Calculated properties

Task: estimate the PBE0 result for MgAl$_2$O$_4$ spinel in #227.
Answer: atomic volume 9.4 Å³/atom
In the lab, MgAl2O4 (Fd-3m) shows a volume of 9.42 Å³/atom (diffraction).

Q: What does DFT (PBEsol) give for BiTeI in P3m1?
A: The atomic volume is 37.3 Å³/atom.

Q: What does RPBE give for iridarsenite (IrAs$_2$)?
A: The atomic volume is 18.3 Å³/atom.
As measured, it has a volume of 17.34 Å³/atom (diffraction).

Task: estimate the DFT (PBEsol) result for Cr5Ge3 in I4/mcm.
Answer: atomic volume 12.3 Å³/atom